Calculated properties

At the vdW-DF3-opt2 level, HfZrNiSi3 (Amm2, #38) shows a mean density of states in a window of roughly ±0.2 eV centred on EF of 0.617 states/eV per atom. At the GGA-PBEsol level, Mg4TaVAs6 (Cm, #8) shows an E_f of -0.18 eV atom⁻¹. According to PET-OMat-S (machine-learned potential), bismuth tungstate (Aea2, #41) (2 GPa) has a mean atomic volume of 14.0 Å3/atom. Experimentally, Bi2WO6 (Pca21) at ambient pressure has a volume of 13.55 Å³/atom (diffraction). At the GGA-PBEsol level, Hg4CdSe2Te3 (Imm2, #44) shows a mean atomic volume of 32.0 Å3/atom.